First-principles data

formula, symmetry, case, functional, remark, result, experiment
Rb₄Ni₇Sn₂, "R3̄m, no. 166", -, DFT-PBE, -, lattice parameter along the a axis 6.317 Å; unit-cell parameter c 27.83 Å, -
M-type LuTaO4, C2/c, +0.5% biaxial strain in the (001) plane, hybrid DFT (HSE06), -, lattice parameter along the a axis 6.957 Å; unit-cell edge length b 10.93 Å; unit-cell parameter c 5.029 Å; ρ 9.666 g/cc; mean nearest-neighbour distance 1.956 Å; minimum first-shell coordination distance d_min of O 1.863 Å, unstrained LuTaO4 (phase not stated): density 9.75 g/cm³
Sc4BiSe3, Pmmm, -, DFT (r2SCAN), -, lattice parameter along the a axis 3.950 Å; unit-cell edge length b 5.633 Å; unit-cell parameter c 7.951 Å; ρ 5.874 g/cc; mean nearest-neighbour distance 2.752 Å; minimum first-shell coordination distance d_min of Bi 2.816 Å, -
Rh₅Pt₄, "I4/mmm, no. 139", [110] axis strained uniaxially by +0.75%, DFT (r2SCAN), -, lattice parameter along the a axis 8.229 Å; unit-cell parameter c 3.853 Å; ρ 16.48 g/cc; mean nearest-neighbour distance 2.704 Å; minimum first-shell coordination distance d_min of Rh 2.670 Å; distance from rhodium to the furthest atom in its first coordination sphere 2.779 Å, -
C₈H₂₂N₂O₂₀, "P1̄, no. 2", pressure: 3 GPa, rVV10, -, lattice parameter along the a axis 5.682 Å; unit-cell edge length b 6.986 Å; unit-cell parameter c 10.22 Å; ρ 1.944 g/cc; mean nearest-neighbour distance 1.135 Å; minimum first-shell coordination distance d_min of C 1.242 Å, "C8H22N2O20 (P-1): a = 6.237, b = 7.194, c = 10.475 Å (single crystal, 100 K, single-crystal X-ray diffraction, on the paper's own axes)"
TaCo, "Pm3̄m, no. 221", -, DFT (r2SCAN), not the ground state, lattice parameter along the a axis 3.072 Å; ρ 13.74 g/cc; mean nearest-neighbour distance 2.661 Å, -
K₂Cd₂STeSe, "Cm, no. 8", -0.75% (001) biaxial strain, hybrid DFT (HSE06), -, lattice parameter along the a axis 14.61 Å; unit-cell edge length b 4.432 Å; unit-cell parameter c 8.166 Å; ρ 4.018 g/cc; mean nearest-neighbour distance 2.759 Å; minimum first-shell coordination distance d_min of Se 2.707 Å, -
MgIn₂, "I4/mmm, no. 139", [110] axis strained uniaxially by +3%, DFT-PBEsol, -, lattice parameter along the a axis 3.303 Å; unit-cell parameter c 13.02 Å; ρ 5.945 g/cc; mean nearest-neighbour distance 3.107 Å; minimum first-shell coordination distance d_min of In 3.107 Å; distance from indium to the furthest atom in its first coordination sphere 3.303 Å, -
HfTa₂Te₆, "C2/m, no. 12", pressure: 2 GPa, r2SCAN+D3(BJ), -, lattice parameter along the a axis 14.63 Å; unit-cell edge length b 3.720 Å; unit-cell parameter c 9.296 Å; ρ 9.083 g/cc; mean nearest-neighbour distance 2.780 Å; minimum first-shell coordination distance d_min of Hf 2.813 Å, -
In₃Sb₂As, "I4/mmm, no. 139", [110] axis strained uniaxially by -0.8%, DFT (r2SCAN), -, lattice parameter along the a axis 4.209 Å; unit-cell parameter c 17.91 Å; ρ 6.937 g/cc; mean nearest-neighbour distance 2.890 Å; minimum first-shell coordination distance d_min of In 2.815 Å; distance from indium to the furthest atom in its first coordination sphere 3.139 Å, -
MoRu₂Al₆, "Fmmm, no. 69", -, DFT (r2SCAN), -, lattice parameter along the a axis 4.484 Å; unit-cell edge length b 8.456 Å; unit-cell parameter c 13.49 Å; ρ 5.973 g/cc; mean nearest-neighbour distance 2.579 Å; minimum first-shell coordination distance d_min of Mo 2.618 Å, -
ZrHf₂PtS₈, "P3m1, no. 156", -, r2SCAN+rVV10, -, lattice parameter along the a axis 3.613 Å; unit-cell parameter c 22.81 Å; ρ 5.795 g/cc; mean nearest-neighbour distance 2.507 Å, -
PbCd2SnS4, Pmmm, -, DFT (r2SCAN), -, lattice parameter along the a axis 4.009 Å; unit-cell edge length b 5.676 Å; unit-cell parameter c 8.047 Å; ρ 6.159 g/cc; mean nearest-neighbour distance 2.819 Å, -
Hf₅PbSe₈, "C2/m, no. 12", -, r2SCAN+rVV10, -, lattice parameter along the a axis 28.33 Å; unit-cell edge length b 3.613 Å; unit-cell parameter c 6.353 Å; ρ 8.875 g/cc; mean nearest-neighbour distance 2.698 Å; cell angle beta (conventional cell) 94.81 °, -
NaNdSe₂, "R3̄m, no. 166", -, DFT-PBEsol, -, lattice parameter along the a axis 4.224 Å; unit-cell parameter c 20.42 Å; ρ 5.134 g/cc; mean nearest-neighbour distance 2.943 Å, "a = 4.25, c = 20.82 Å (NaFeO2 type)"
V2Pd3Au3, Fmmm, -, DFT (r2SCAN), -, lattice parameter along the a axis 7.848 Å; unit-cell edge length b 7.980 Å; unit-cell parameter c 8.112 Å; ρ 13.23 g/cc; mean nearest-neighbour distance 2.798 Å, -